Simulation summary

Q: What does r²SCAN+rVV10 give for B₅C₂ (C2/c)?
A: The total magnetic moment per atom is 0.00 μB per atom.

Task: estimate the r²SCAN result for TaBS (P3̄m1).
Answer: average volume per atom 14.6 Å^3/atom

Task: estimate the r²SCAN+rVV10 result for the KAl₂GeAs(102) surface (P2₁/c).
Answer: surface energy per unit area 0.57 J m-2

Q: What does r²SCAN give for ScO (P63/mmc)?
A: The electrical resistivity due to phonon scattering at 300 K in the direction of highest conductivity, calculated with r²SCAN is 14.15 μΩ cm, the r2SCAN electrical resistivity anisotropy ratio (max/min) is 4.40, the ρph(77 K) from Ziman's formula with r2SCAN is 2.04 μΩ cm, the r2SCAN relative temperature coefficient of the electron-phonon resistivity, d(ln ρ)/dT, at 300 K is 0.421 % per K, the Drude relaxation time at 300 K (r2SCAN) is 8.4 fs and the intraband plasma energy at the r2SCAN level is 4.46 eV.

Q: What does r²SCAN give for FeGa₃As₄ (P4̄m2)?
A: The calculated density is 5.23 g/cm³, the decomposition energy (negative if stable) is 85 meV per atom and the atomization energy per atom is 3.36 eV/atom.

Task: estimate the Boltzmann equation in r²SCAN+U result for Pt₂VO₆ (C2/m) (temperature: 300, grain: 50).
Answer: average phonon linewidth-to-frequency ratio at 300 K from the Boltzmann transport equation with r2SCAN+U 0.62 %

Q: What does r²SCAN give for the (203) surface of FeCoNi2 (P4/mmm)?
A: The surface energy per unit area is 2.31 J m-2.

Q: What does r²SCAN+rVV10 give for CdZnP₄ (Pc)?
A: The total magnetic moment per atom is 0.00 μB per atom.

Task: estimate the r²SCAN result for the Fe₈Sn(224̄3) surface (R3̄).
Answer: work function φ 3.84 eV

Task: estimate the r²SCAN result for the mercurous tungstate(011) surface (Pc).
Answer: surface energy per unit area 0.59 J m-2

Task: estimate the r²SCAN result for the (10-14) surface of Pd2H3 (R-3c).
Answer: work function φ 5.18 eV

Q: What does r²SCAN+rVV10 give for RbInSe2 (I4/mcm)?
A: The calculated density is 4.99 g/cm³ and the atomization energy per atom is 3.34 eV/atom.

Task: estimate the r²SCAN result for ZrRuRhAl (P4/nmm).
Answer: shear modulus G 98 GPa and elastic modulus 254 GPa

Task: estimate the Boltzmann equation in r²SCAN+U result for CuPdO2 (Pmmm) (temperature: 300) (remark: without scattering by electrons or spins).
Answer: mean phonon thermal conductivity κph at 300 K calculated using r2SCAN with a Hubbard U correction 49.6 W/m-K, r2SCAN+U BTE phonon thermal conductivity κph in the direction of poorest heat conduction at 300 K 35.78 W/m-K and lattice thermal conductivity anisotropy κ_max/κ_min at 300 K (r2SCAN+U, BTE) 1.98

Q: What does r²SCAN+rVV10 give for MgGa2Se2S2 (R-3m)?
A: The ΔEf is -1.04 eV/atom.

Task: estimate the r²SCAN result for TiV₅N₃ (Cm).
Answer: vF (rms) 3.16 10⁵ m/s, plasma frequency along the a axis 3.15 eV, ωp,b 3.12 eV and plasma frequency for light polarized along c 3.79 eV

Q: What does HSE give for CaGa2Si2As2 (P-3m1)?
A: The theoretical band gap is 0.84 eV.

Q: What does HSE give for Cu₂HfSe₃ (C2/m)?
A: The theoretical band gap is 1.20 eV.

Q: What does HSE06 with independent particles give for Pb4CuSe4Cl (P3m1) (wavelength: 248)?
A: The HSE06 absorption coefficient at 248 nm is 126.89 per μm and the independent-particle optical dielectric constant from the HSE06 band structure is 11.80.

Q: What does r²SCAN+U give for manganese(II) titanate (R3c)?
A: The average volume per atom is 10.8 Å^3/atom.
Experimentally, MnTiO3 (R-3) has a volume of 10.89 Å³/atom (diffraction).

Task: estimate the r²SCAN+rVV10, for the best-conducting or the mean polarisation result for Cu₂ZnNiTe₄ (I4̄2m) (wavelength: 633, thickness: 10).
Answer: first plasmon energy Ep (best-conducting or mean polarisation) 2.56 eV

Task: estimate the r²SCAN+rVV10 result for Na10CaPdSc4In2O16 (P-1).
Answer: total magnetic moment per atom 0.00 μB per atom

Task: estimate the TASK result for icosahedral boron arsenide (B₆As).
Answer: theoretical Eg,dir^TASK − Eg,fund^TASK 0.00 eV

Task: estimate the r²SCAN result for CeMgSbN (P4/nmm).
Answer: bulk modulus K 62 GPa